Computed values

| Compound | Space group | System | measured | Method | Result |
|---|---|---|---|---|---|
| Ga$_5$Rh$_6$Hf | Cmmm | - | - | DFT-r2SCAN | formation energy -0.8 eV/atom |
| Mo$_{11}$Th$_3$Y$_{68}$La$_2$O$_{144}$ | P1 | - | - | DFT-r2SCAN | density 5.52 g/cm³; cohesive energy 6.99 eV/atom |
| Ni$_3$FeGe$_4$ | Pm | - | - | DFT-r2SCAN | formation energy -0.2 eV/atom |
| TaIrO$_4$ | I4$_1$md | - | - | DFT-HSE06 | computed least direct gap 2.52 eV |
| Ba$_4$KRbO$_5$ | P2/m | - | - | r2SCAN+rVV10 | density 5.20 g/cm³; energy above competing phases 29 meV/atom; cohesive energy 4.61 eV/atom |
| BaScON | Pmmn | - | - | r2SCAN+rVV10 | formation energy -2.5 eV/atom |
| Be3TeSe2 | I-4m2 | (116) surface | - | r2SCAN+rVV10 | ionization potential 5.9 eV |
| MgZrO3 | R3c | - | - | DFT-r2SCAN | bulk modulus 161 GPa |
| VO(PO4) | P4/n | - | - | r2SCAN+rVV10 | density 3.51 g/cm³; energy above competing phases -80 meV/atom; cohesive energy 5.72 eV/atom |
| CsTiTe2 | R-3m | no spin | - | r2SCAN+rVV10 | density 5.66 g/cm³; cohesive energy 3.66 eV/atom; states at Fermi level 1.069 per eV per atom |
| Bi$_6$Sr$_4$O$_{13}$ | Amm2 | - | - | DFT-HSE06 | computed band gap 3.0 eV |
| yellow InCl | - | - | volume 29.56 Å³/atom (diffraction) | r2SCAN+rVV10 | volume 28 Å³/atom |
| Ni$_3$Th(001) surface | Immm | - | - | r2SCAN+rVV10 | work function 2.4 eV |
| SnMgTlCsO$_4$ | R3 | - | - | DFT-r2SCAN | magnetic moment 0.0 μB/atom |
| orthorhombic InClF2 | No. 20 | - | - | G0W0 with spin-orbit coupling | computed band gap 5.7 eV |
| BiBaO$_3$ | R3 | - | - | DFT-r2SCAN | formation energy -1.9 eV/atom |